DFT results

We ran GGA-PBE on CdMnTe2 (No. 156) (remark: not the ground state) and found that its CBM effective mass is 1.11 m_0.

When ordered Sn0.125Ge0.125Si0.75 (No. 8) is calculated with GFN1-xTB (tight binding), the bulk modulus B0 is 84 GPa.

When Bi substituting for Se (site 3 of 3) in Pd2Se3S (P21) (8.33% Bi) is calculated with r²SCAN, the D(E) averaged from about 0.4 eV below to about 0.4 eV above EF is 0.543 states/eV per atom.

We ran r2SCAN+D3(BJ) on a sheet of WMo2S6 (Cm) (1 layer) and found that its CBM depth below vacuum is 4.36 eV.

We ran HSE06+D3(BJ) on K10Au2As3P (No. 156) and found that its calculated band gap is 1.11 eV.

When PbSiO3 (No. 8) is calculated with SevenNet-l3i5 (machine-learned potential), the volume is 15.3 Å3/atom. Experimentally, PbSiO3 (P2/c) has a volume of 14.79 Å³/atom (diffraction).

We ran GGA-PBEsol on a (11-20) slab of CSi7 (No. 160) (t_film = 7.3 Å) and found that its D(E) averaged from about 0.2 eV below to about 0.2 eV above EF is 0.242 states/eV per atom.

When LaYScAlO6 (No. 82) is calculated with GGA-PBEsol, the crystal density is 5.737 g/cc, the average nearest-neighbor distance is 2.006 Å, the a is 5.434 Å, the length of lattice vector c is 7.759 Å, the avg. distance from Al to its 6 NNs is 1.897 Å and the avg. distance from Sc to its 6 NNs is 2.052 Å.

When ordered In0.5Ga1.5O3 (No. 146) is calculated with GGA-PBE, the calculated band gap is 1.88 eV. In experiments on In0.5Ga1.5O3 (alloy), the band gap is 4.55 eV (film).

When Sc2AlN3 (No. 36) is calculated with GW (G₀W₀@PBE), the calculated band gap is 1.99 eV.

We ran r²SCAN on a neutral P interstitial in Al3InPAs3 (Pm) (32-atom cell) (remark: doubtful) and found that its total spin moment per cell is 1 μ_B.

When the point defect Ga_Si in low cristobalite (SiO2) (1-in-8 replacement) is calculated with WC, the total spin moment per cell is 1 μ_B and the largest local spin magnetic moment μ_spin is 0.150 μ_B.

We ran PBE+D3(BJ) on a two-dimensional structure of Sn3GeSSe7 (No. 6) (1 ML) (remark: doubtful) and found that its ionisation energy is 5.89 eV.

When a (001) slab of ordered Ge0.25Si0.75 (No. 63) (5.9 Å layer with hydrogen surface passivation) is calculated with GGA-PBE, the ionisation energy is 4.82 eV.

When a (101) slab of VSb2 (No. 140) (t_film = 4.2 Å) is calculated with LDA, the D(E) averaged from about 0.2 eV below to about 0.2 eV above EF is 0.908 states/eV per atom.

We ran GGA-PBEsol on vanadium incorporated on the Cr sublattice in A15 Cr3Si (1-in-24 replacement) and found that its a is 4.471 Å, its mean dopant–neighbour distance over the 14 closest atoms is 2.606 Å and its relative change in volume per atom is 0.439 %.

When zinc blende SnC (No. 216) is calculated with GGA-PBE (remark: doubtful), the εs is 15.2.

We ran PBE0@PBE on a (11-20) slab of CuPt-ordered GaP0.5As0.5 (t_film = 8.0 Å) and found that its calculated minimum direct band gap is 2.869 eV. In experiments on GaP0.5As0.5 (alloy, F-43m), the smallest direct gap is 2.04 eV (polycrystal, 1e+17 carriers per cm³, 300 K, electroreflectance).

We ran vdW-DF-cx on a (101) slab of SrCo2As2 (No. 139) (t_film = 3.8 Å) (remark: doubtful) and found that its work function is 4.16 eV.

When a two-dimensional structure of BiSbSTe2 (No. 160) (3-layer) is calculated with MACE-MPA-0+D3(BJ) (machine-learned potential), the cleaving energy is 0.41 J/m^2.

We ran GGA-PBE on a (010) slab of HfPtSi2 (No. 26) (t_film = 20.4 Å) (remark: doubtful: it includes the strain energy of another functional's geometry) and found that its γ_surf is 2.40 J/m^2.

We ran PBE0@PBE on Ca2F3Cl (No. 160) and found that its calculated band gap is 8.34 eV.

We ran AM05 on Pb2SiGeO8 (No. 6) and found that its E_f is -1.27 eV atom⁻¹.

We ran GGA-PBE on the point defect N_O (site 2 of 6) in Ga4SnSiO10 (No. 38) (N doping level: 10%) and found that its total spin moment per cell is 1 μ_B and its largest local spin magnetic moment μ_spin is 0.881 μ_B.